How well do first-principles methods describe filled beta-Mn-type Mo3Ni2N?

### Volume
| source | value | notes |
|---|---|---|
| r2SCAN meta-GGA | 12.03 Å³/atom | calculated |
| experiment | 12.17 Å³/atom | diffraction |

### Lattice constant a
| source | value | notes |
|---|---|---|
| r2SCAN meta-GGA | 6.609 Å | calculated |
| experiment | 6.634 Å | synchrotron powder X-ray diffraction |

### Bulk modulus
| source | value | notes |
|---|---|---|
| r2SCAN meta-GGA | 295 GPa | calculated |
| experiment | 330 GPa | powder, X-ray diffraction in a diamond anvil cell |